DFT results

Calculations on orthorhombic Tb2Co2Al [Immm, no. 71] with DFT (PBEsol) yield a density of states within about 0.2 eV of the Fermi level of 3.139 states/eV per atom, a spin polarisation near the Fermi level of -77.26 % and a largest spin moment on one atom of 5.933 μB. Experimentally, it has an ordered moment of 8.86 μB (for Tb, give or take 0.15, at 2 K, by neutron diffraction, on a polycrystal).

Calculations on orthorhombic Fe4PtPd3 [Pmma, no. 51] with DFT (r2SCAN) yield a density of states within about 0.4 eV of the Fermi level of 0.678 states/eV per atom, a spin polarisation near the Fermi level of -62.94 % and a largest spin moment on one atom of 3.287 μB.

With HSE06+D3(BJ), we obtain for orthorhombic Ca4H2F2Br3Cl [Fmm2, no. 42] a formation energy of -2.51 eV/atom.

With r²SCAN-L, we obtain for a neutral Sr vacancy in tetragonal SrMg2PtGe [I4mm, no. 107] (25-atom supercell, elemental reference states) (remark: doubtful: it includes the strain energy of another functional's geometry) a formation energy of 3.26 eV.

Calculations on orthorhombic Ca6Mg3Cu11AuGa9 [C222, no. 21] with AM05 yield a density of states within about 0.4 eV of the Fermi level of 0.467 states/eV per atom.

With DFT (r2SCAN), we obtain for the (110) surface of Y3Cu4Zn2 [C2/m] (11.6 Å film) a work function of 3.54 eV.

With DFT (PBEsol), we obtain for the (001) surface plane of monoclinic HfNi2Te3 [C2/m, no. 12] (7.1 Å thick film) a work function of 4.66 eV.

With PET-MAD-S 1.6 (machine-learned potential), we obtain for tetragonal LaAgF4 [P4/mmm, no. 123] (remark: without LO-TO splitting) a highest zone-center phonon of 364 cm-1.

Calculations on Ti [Im-3m] with MN15-L yield a density of states within about 0.4 eV of the Fermi level of 2.105 states/eV per atom.

Calculations on the (10-10) surface plane of trigonal Ru3CuAl2 [P-3m1, no. 164] (14.5 Å thick film) with HSE12s yield a density of states within about 0.2 eV of the Fermi level of 0.647 states/eV per atom.

Calculations on Cd substituting for Al (3-fold site) in Ga2AlN2As [P3m1] (1 in 6) with DFT (r2SCAN) yield a density of states within about 0.4 eV of the Fermi level of 0.071 states/eV per atom.

Calculations on the (10-10) surface plane of trigonal Ru3Ir2Co [P-3m1, no. 164] (4.6 Å thick film) with DFT-LDA yield a magnetic moment of 0.32 μB/atom.

Calculations on a neutral Y-on-Pt antisite (4-fold site) in Y2FePt3Ge4 [P-4m2] (30-atom cell) with PBEsol+DMFT yield a largest lasting moment of a d shell in the paramagnet of 1.241 μB and a largest instantaneous moment of a d shell of 2.082 μB.

With rVV10, we obtain for orthorhombic CuMnO2F2 [Cmmm, no. 65] a magnetic moment of 0.40 μB/atom.

Calculations on the (100) surface plane of tetragonal ScFeC2 [P4/nmm, no. 129] (8.3 Å thick film) with PBEsol+DMFT yield a largest lasting moment of a d shell in the paramagnet of 2.351 μB and a largest instantaneous moment of a d shell of 2.618 μB.

Calculations on the (110) surface plane of tetragonal Y3PdZn2 [P4/mmm, no. 123] (9.9 Å thick film) with optB88-vdW yield a calculated band gap of 0.00 eV.